Task: estimate the BLYP result for NaYTe4O10 in P42/nbc.
Answer: volume per atom 18.6 Å^3/atom
When NaYTe4O10 (P42/nbc) is measured, the volume is 16.82 Å³/atom (298 K, diffraction).

Q: What does r²SCANh give for 211 MAX phase Nb2AlC?
A: The orientation-averaged shear modulus G is 119 GPa, the polycrystalline elastic modulus E is 294 GPa, the isotropic transverse contraction ratio is 0.238, the C11 is 322 GPa, the C12 is 113 GPa and the C13 is 123 GPa.
As measured, it has a shear modulus of 117 GPa, a Young's modulus of 286 GPa (polycrystal, ultrasonic speeds of sound) and a Poisson's ratio of 0.21 (polycrystal, ultrasonic speeds of sound).

Q: What does DFT-PBEsol give for Ba3MgTa2O9 in P-3m1?
A: The formation energy from the elements is -3.12 eV per atom.

Q: What does B3LYP give for rock salt NaBr (remark: of the electrons alone, at long wavelengths)?
A: The real part of the refractive index is 1.63 and the birefringence magnitude is 0.000.
Measurements on it find a refractive index of 1.64 (single crystal, at 589.3 nm).